We ran PBEsol on the (100) Cu8BaP4 surface [P-1, triclinic] (d_slab = 15.1 Å) and found that its density of states within about 0.2 eV of the Fermi level is 0.345 states/eV per atom.
When Ca3STe2 [P-3m1, trigonal] is calculated with r2SCAN, the volume is 29.2 Å³ per atom.
We ran MS-B86bl on Ge3Si4C3 [Cm, monoclinic] and found that its density of states within about 0.4 eV of the Fermi level is 0.123 states/eV per atom.
We ran GAM on MgZnHg2SeTe3 [Pmm2] and found that its energy of formation is -0.25 eV per atom.
When a neutral vacant Rh site (Va(Rh)) in RhIr2Cr [P4/mmm, tetragonal] (periodic cell with 32 atoms) is calculated with PBEsol (remark: doubtful), the net spin moment of the cell is 9.533 μB.
When the (11-20) surface of Ga4NP2As [P3m1] (3.7 Å film) is calculated with PET-OMat-S (machine-learned potential), the surface energy is 0.26 J/m².
Measurements on YIrSi (Pnma) find a = 6.788, b = 4.183, c = 7.464 Å (Guinier powder X-ray diffraction, on the paper's own axes). When YIrSi [Pnma] is calculated with r2SCAN, the lattice constant a is 6.850 Å, the lattice constant b is 4.218 Å and the lattice constant c is 7.437 Å.
When Bi2Sb2STe5 [Cm, monoclinic] is calculated with r²SCAN+D3(BJ), the lattice constant a is 20.80 Å, the lattice constant b is 4.266 Å, the lattice constant c is 7.395 Å, the density is 6.789 g/cm³, the mean distance to the nearest neighbour is 2.947 Å and the β of the conventional cell is 96.99 °.
When the (11-20) surface of Mg4Ag3Sn [R-3m] (11.8 Å film) is calculated with HSE06, the calculated band gap is 0.00 eV.
We ran LDA on the (0001) Rh3Ru surface [P63/mmc, hexagonal] (d_slab = 8.6 Å) (remark: doubtful: it includes the strain energy of another functional's geometry) and found that its surface energy is 2.69 J/m².
When substitutional Pt on the Pd site (Pt(Pd)) (next to 2 Au and 10 Pd) in AuPd7 [Fm-3m, cubic] (substitution level 1/28) is calculated with r2SCAN, the substitution energy is 0.01 eV.
We ran HSE06 on a neutral vacant Ca site (Va(Ca)) in MgCaRb2Sb2 [P-4m2, tetragonal] (24-atom cell, μi = μi(pure element)) (remark: doubtful: it includes the strain energy of another functional's geometry) and found that its defect formation energy is 3.90 eV.